Compound  Space group  Case  Functional  Remark  Calculated band gap [eV]  experiment
tetragonal MgNi2P2(100) surface  I4/mmm, no. 139  9.6-Å-thick slab  HSE06  -  0.00  -
Y3Cu2Zn4  -  (001) surface slab, about 8 Å thick, orientation given in the ordered crystal's axes, with lutetium in place of the outermost yttrium  HSE12s  -  0.00  -
orthorhombic CaLa5Au6(001) surface  Immm, no. 71  15.7-Å-thick slab  MS1  -  0.00  -
Mg5Zn  P4/mmm  (110) surface, 8.9 Å film  r²SCAN-L  -  0.00  -
trigonal Ge2Te3  P-31m, no. 162  -  MS0  -  0.00  -
tetragonal SrCa3Zn2(110) surface  P4mm, no. 99  10.5-Å-thick slab  HISS  -  0.00  -
cubic NH4At(110) surface  P-43m, no. 215  6.2-Å-thick slab  r²SCAN+D3(BJ)  -  3.07  -
tetragonal Ti2WCu(110) surface  P4/mmm, no. 123  8.9-Å-thick slab  TASK  -  0.00  -
trigonal CoNiCu4(11-20) surface  P3m1, no. 156  3.7-Å-thick slab  r²SCAN  -  0.00  -
SrRh2Bi2  P21/m  -  r²SCAN  -  0.00  -
tetragonal CaRhN(110) surface  P4/mmm, no. 123  7.5-Å-thick slab  HSE06  -  0.00  -
rhombohedral Ta4Mo3(11-20) surface  R3m, no. 160  9.1-Å-thick slab  HSE06  -  0.00  -
monoclinic MgCd2O3(010) surface  Cc, no. 9  5.2-Å-thick slab  evGW0@r²SCAN  -  3.84  -
monoclinic In3Ga2SbAs4  Cm, no. 8  -  r²SCAN  -  0.00  -
tetragonal Sr4BiTe2Br(100) surface  I4/mmm, no. 139  6.6-Å-thick slab  HSE06  -  2.00  -
tetragonal TaTiNb4Ge4  P4/m, no. 83  -  LDA (VWN)  -  0.00  -
trigonal IrSF  P3m1, no. 156  two-dimensional crystal, thickness of 4 layers  r²SCAN+D3(BJ)  doubtful: the gap is so narrow that the bands may be crossed or inverted  0.05  -
cubic Mg4Pt4ZnIn3  P-43m, no. 215  -  HSE06  -  0.00  -
TaNiSi  Pnma  -  WC  -  0.00  -
tetragonal LaRuNAs(100) surface  P4/nmm, no. 129  8.1-Å-thick slab  BLYP  -  0.00  -
monoclinic Ca2Rh2SiGeN2  P2_1/m, no. 11  -  HSE06  -  0.00  -
triclinic V3Mo3Al(100) surface  P-1, no. 2  10.2-Å-thick slab  HSE06  -  0.00  -
orthorhombic Sc2GaAl2N5  F222, no. 22  -  AM05  -  2.02  -
monoclinic Ga2SeTe2(010) surface  Cc, no. 9  7.0-Å-thick slab  r²SCAN  -  0.98  bulk Ga2SeTe2 (defect zincblende with ordered vacancy planes, F-43m): band gap = 1.22 eV (optical transmission and reflectance)
monoclinic InSbS  C2/m, no. 12  two-dimensional crystal, thickness of 4 layers  r²SCAN+D4  -  1.41  -
orthorhombic W4MnCr7Ge2Si2  Fmm2, no. 42  -  HSE06  -  0.00  -
tetragonal SrMg2AuGa(100) surface  I4mm, no. 107  6.6-Å-thick slab  HSE06  -  0.00  -
FeCoPd2  I4/mmm  (100) surface, 5.6 Å film  LDA  -  0.00  -
orthorhombic Zr2TiRh3(001) surface  Immm, no. 71  21.9-Å-thick slab  SG4  -  0.00  -
tetragonal Pt8Sn(001) surface  I4/mmm, no. 139  7.9-Å-thick slab  HSE12s  -  0.00  -
rhombohedral HfTi6Sn4(10-11) surface  R-3m, no. 166  14.3-Å-thick slab  HSE06  -  0.00  -
tetragonal CaNi2Cu4(101) surface  I4/mmm, no. 139  11.3-Å-thick slab  PBEsol  -  0.00  -